compound & symmetry & system & measured & theory & remark & result \\
\hline
hexagonal tungsten mononitride & P-6m2 & +1% strain applied along the [1-100] axis & - & PBEsol & without LO-TO splitting & highest optical phonon frequency at Γ 485 cm⁻¹ \\
ordered PbSe0.5Te0.5 & P4/mmm & P2/m ordering, 67% unlike pairs & - & PBEsol & - & volumetric mass density 8.377 g cm⁻³; mean nearest-neighbour distance 3.132 Å \\
Ag1 Cl2 Cu1 & R3m & pressurized to 6 GPa & - & PBEsol & - & theoretical bandgap 0.67 eV \\
niobium pentoxide & I4/mmm & - & Nb2O5 (phase not stated): formation enthalpy -455.2 kcal/mol (298 K, combustion calorimetry) & PBEsol & - & ΔE_f -2.59 eV per atom \\
ordered NiSi0.5Ge0.5 & Pmc21 & - & - & PBE & - & ΔE_f -0.39 eV per atom \\
face-centered cubic thallium & - & - & Tl (P63/mmc): volume 28.57 Å³/atom (297 K, diffraction) & MACE-MPA-0 (machine-learned potential) & - & mean atomic volume 31.3 Å3/atom \\
chalcopyrite zinc silicon phosphide & - & constrained to the ZnGeP2 lattice & unstrained ZnSiP2 (I-42d): hole mass 0.4 m_e (300 K, Hall effect) & PBEsol & - & harmonic mean of the directional hole effective masses 0.257 m₀ \\
ordered Hf0.5Zr0.5NbSi4 & Imm2 & - & - & r2SCAN & doubtful: it includes the strain energy of another functional's geometry & ΔE_f -0.48 eV per atom \\
rutile SnO2 & P42/mnm & +0.75% biaxial strain in the (110) plane & unstrained SnO2 (P42/mnm): volume 11.91 Å³/atom (diffraction) & PET-MAD-S 1.6+D3(BJ) (machine-learned potential) & - & mean atomic volume 12.1 Å3/atom \\
LaY5Al2O12 & Cm & +3.38% shear strain between [001] and [010] & - & HSE06@PBE & - & theoretical smallest valence-to-conduction band gap at the same k-point 6.263 eV \\
8H-zinc sulfide & - & -1.5% biaxial strain in (10-10), no Poisson relaxation & - & Stillinger-Weber (force field) & - & total energy per atom referenced to zero strain 5.616 meV atom⁻¹; mean in-plane stress (negative in compression) -3.384 GPa \\
In6P3As2Sb & P3m1 & -1.5% biaxial strain in the (0001) plane & - & PBEsol & - & lattice constant a 4.216 Å; c lattice constant 21.24 Å; volumetric mass density 5.351 g cm⁻³; mean nearest-neighbour distance 2.575 Å; shortest center-to-vertex distance in the P coordination polyhedron 2.528 Å; distance from phosphorus to the furthest atom in its first coordination sphere 2.568 Å \\
KNaVNbO6 & Pmmm & - & - & PBE & doubtful & m_e* 0.41 m₀ \\
lead(II) oxide & - & isolated sheet, +1% in-plane biaxial strain & - & HSE06@PBE & - & electron affinity χ 1.85 eV \\
As2 Ga1 In2 P1 & Immm & pressurized to 2 GPa & - & PET-OMAD-S (machine-learned potential) & - & mean atomic volume 20.1 Å3/atom \\
Fe4 In1 Na1 O8 & F-43m & - & - & LDA & not the ground state; doubtful: it includes the strain energy of another functional's geometry & ΔE_f -1.52 eV per atom \\
BaMg4Si3 & P4/mmm & - & - & PBE & - & ΔE_f -0.29 eV per atom \\
As1 Nb1 P3 W1 & Cm & -1.2% biaxial strain parallel to (001) & - & PBEsol & - & distance from arsenic to the furthest atom in its first coordination sphere 2.839 Å; out-of-plane strain normal to (001) 0.961 % \\
ordered Sn0.5Si0.5O2 & Pmmm & pressurized to 5 GPa & - & PET-OMAD-S (machine-learned potential) & - & mean atomic volume 9.9 Å3/atom \\
SnSi3C4 & P-43m & at 12 GPa & - & r2SCAN & - & mean atomic volume 11.0 Å3/atom \\
ordered In0.5Ga0.25Al0.25P & R3m & - & - & GFN1-xTB (tight binding) & - & mean atomic volume 23.9 Å3/atom \\
Ir1 Ni1 Si2 Ti2 & P21/m & - & - & PBE & - & N(E) within ~0.4 eV of E_F 0.674 states/eV per atom; arithmetic mean of the Voigt and Reuss shear moduli 97.81 GPa; isotropic Young's modulus in the Voigt–Reuss–Hill (VRH) scheme 250.2 GPa \\
Ba1 I3 K1 & Pnma & - & - & PBE & - & theoretical bandgap 3.89 eV \\
Heusler FeCo2In & - & +1.5% biaxial strain parallel to (001) & - & PBEsol & doubtful & N(E) within ~0.2 eV of E_F 0.348 states/eV per atom; spin polarization around the Fermi energy 21.20 % \\
Cu2 S2 Se2 W1 & P2 & +4.5% strain applied along the [010] axis & - & B3LYP & - & theoretical bandgap 2.18 eV \\
indium oxide & P3121 & - & In2O3 (R-3c): volume 12.61 Å³/atom (diffraction) & vdW-DF-C09 & - & mean atomic volume 12.5 Å3/atom \\
Cr1 Hf1 N2 & P-6m2 & - & - & WC & doubtful: it includes the strain energy of another functional's geometry & ΔE_f -1.19 eV per atom \\
B2 ScCd & - & pressurized to 1 GPa & - & PBE & - & second-order elastic constant C44 59.72 GPa; isotropic Poisson ratio (VRH) 0.293; longitudinal sound velocity v_l (polycrystalline) 4.450 km s⁻¹; transverse wave speed c_T in a polycrystalline solid 2.405 km s⁻¹; Debye temperature from elastic constants 285.4 K \\
molybdenum digermanide & Pnma & - & - & PBEsol & - & N(E) within ~0.4 eV of E_F 0.145 states/eV per atom \\
B1 Ga1 In1 N3 & I4mm & - & - & SevenNet-0 (machine-learned potential) & - & ΔE_f 0.32 eV per atom \\
Cr1 O5 Si1 Sr1 & C2/c & - & - & PBE+U & - & total magnetic moment per atom 0.25 Bohr magnetons per atom \\
Cd2Hg6S5Se3 & P3m1 & - & - & PET-OMat-S (machine-learned potential) & - & second-order elastic constant C44 13.79 GPa \\